{"compound": "RuWO5", "space_group": "Amm2", "system": "+1.5% biaxial strain in the (100) plane, other dimensions held", "method": "GGA-PBEsol", "mean NN distance [Å]": 1.890, "shortest O–X distance (X in the first shell) [Å]": 1.800, "maximum distance from O to its first-shell neighbors [Å]": 2.106}
{"compound": "In3Al2As5", "space_group": "I-4m2", "method": "GGA-PBEsol", "hole eff. mass (directional harmonic avg.) [m_0]": 0.073}
{"compound": "Pb2SiN2Cl2", "space_group": "C2/m", "system": "at 2 GPa", "method": "PET-OMat-S (machine-learned potential)", "volume [Å3/atom]": 20.8}
{"compound": "InGa4AlAs6", "space_group": "P3m1", "method": "PET-MAD-S 1.6 (machine-learned potential)", "volume [Å3/atom]": 23.8}
{"compound": "Mo2Te3S", "system": "sheet", "method": "optB88-vdW", "remark": "doubtful", "E_vac − E_CBM [eV]": 3.90}
{"compound": "InS", "space_group": "R3m", "system": "on the lattice of InSe", "experimental value": "unstrained InS (β, orthorhombic): smallest direct gap 2.58 eV", "method": "HSE06@PBE", "calculated smallest direct gap [eV]": 1.148}
{"compound": "Ni2RuCuAl2", "space_group": "P-4m2", "system": "at 20 GPa", "method": "TPSS", "mean density of states in a window of roughly ±0.2 eV centred on EF [states/eV per atom]": 0.731}
{"compound": "Hf3ZrNb2N6", "space_group": "P3m1", "system": "-3% biaxial strain in the (0001) plane, other dimensions held", "method": "PET-MAD-S 1.6 (machine-learned potential)", "strain energy [meV atom⁻¹]": 33.94, "avg. in-plane stress (+ = tension) [GPa]": -16.85}
{"compound": "SnP", "space_group": "I4mm", "system": "-1% biaxial strain in the (001) plane", "method": "WC", "volume [Å3/atom]": 21.6}
{"compound": "IrSn2", "space_group": "Fm-3m", "method": "GGA-PBE", "bulk modulus B [GPa]": 113}
{"compound": "Cd3SSe2", "space_group": "Cm", "system": "-1.5% uniaxial strain along [001], other dimensions held", "method": "r²SCAN", "calculated band gap [eV]": 1.23}
{"compound": "Cd2In3ScO8", "space_group": "R-3m", "method": "GGA-PBEsol", "volume [Å3/atom]": 13.7}
{"compound": "CdSnO2", "space_group": "I4mm", "system": "on the lattice of MgSnO2", "method": "PBE+D3(BJ)", "remark": "without LO-TO splitting", "highest optical phonon frequency at Γ [cm⁻¹]": 548}
{"compound": "LiNbS2", "space_group": "P-6m2", "method": "DFT-LDA", "remark": "doubtful: it includes the strain energy of another functional's geometry", "E_form [eV/atom]": -1.22}
{"compound": "AsSbSTe2", "system": "sheet, +1.5% biaxial strain in its plane", "method": "HSE06@PBE", "remark": "doubtful", "ionization potential [eV]": 6.05}
{"compound": "GeSnO4", "space_group": "P-6m2", "method": "HSE06@PBE", "calculated band gap [eV]": 4.02}
{"compound": "ScBiRu2O6", "space_group": "P4/mmm", "method": "PET-OMat-S (machine-learned potential)", "volume [Å3/atom]": 12.2}
{"compound": "ScNbMo2Fe2", "space_group": "Imm2", "system": "-1% uniaxial strain along [010]", "method": "GGA-PBEsol", "volume [Å3/atom]": 14.8}
{"compound": "BaCdAs2O7", "space_group": "P-1", "system": "+3% biaxial strain in the (001) plane, other dimensions held", "method": "GGA-PBEsol", "mean NN distance [Å]": 1.855, "shortest As–X distance (X in the first shell) [Å]": 1.693, "maximum distance from As to its first-shell neighbors [Å]": 1.795}
{"compound": "ordered Ge0.25Si0.75O2", "space_group": "C2/m", "system": "-0.5% biaxial strain in the (100) plane", "method": "CHGNet 0.3.0 (machine-learned potential)", "volume [Å3/atom]": 8.4}
{"compound": "ScB5P6", "space_group": "P-62m", "method": "GFN1-xTB (tight binding)", "volume [Å3/atom]": 15.4}
{"compound": "Na2La2Ti3O10", "space_group": "I4/mmm", "system": "at 2 GPa", "experimental value": "Na2La2Ti3O10 (I4/mmm) at ambient pressure: band gap 3.5 eV (powder)", "method": "r²SCAN+rVV10", "calculated band gap [eV]": 2.53}
{"compound": "WMo2ReS8", "space_group": "Pmm2", "system": "+0.75% uniaxial strain along [001]", "method": "GFN1-xTB (tight binding)", "remark": "doubtful: it relaxed to a cell whose proportions differ from the given one's by over 8%", "volume [Å3/atom]": 17.5}
{"compound": "La3FeAl2O9", "space_group": "P4/mmm", "system": "-1% biaxial strain in the (001) plane", "method": "GGA-PBEsol", "ε⊥ (normal to the (001) plane) [%]": 0.731}
{"compound": "ordered Hf0.5Zr0.5Se2", "space_group": "P-3m1", "method": "HSE06@PBE", "calculated band gap [eV]": 1.08}
{"compound": "antimony trisulfide (Sb2S3)", "space_group": "C2/m", "experimental value": "Sb2S3 (Pnma): volume 24.41 Å³/atom (diffraction)", "method": "SevenNet-0+D3(BJ) (machine-learned potential)", "volume [Å3/atom]": 23.1}
{"compound": "HfPbCSn", "space_group": "P3m1", "system": "on the lattice of GePbCSn", "method": "GGA-PBEsol", "mean density of states in a window of roughly ±0.2 eV centred on EF [states/eV per atom]": 0.638}
{"compound": "In2SeS", "space_group": "Pm", "system": "-2.4% biaxial strain in the (001) plane", "method": "PBE+D3(BJ)", "hole eff. mass (directional harmonic avg.) [m_0]": 0.258, "strain energy [meV atom⁻¹]": 8.732, "avg. in-plane stress (+ = tension) [GPa]": -2.146}
{"compound": "NaMgSb", "space_group": "P4/nmm", "system": "on the lattice of NaMgBi", "method": "PBEsol+D3(BJ)-ATM", "bulk modulus B [GPa]": 26}
{"compound": "Ni9Al2Ge", "space_group": "P-3m1", "method": "GGA-PBEsol", "E_form [eV/atom]": -0.41}
{"compound": "TiO2", "space_group": "P3221", "experimental value": "TiO2 (anatase, I41/amd): smallest direct gap 3.98 eV (experiment quoted from earlier work)", "method": "HSE03", "calculated smallest direct gap [eV]": 4.801}
{"compound": "NbFe2As12", "space_group": "C2/c", "method": "GGA-PBE", "maximum local spin moment [μ_B]": 0.000}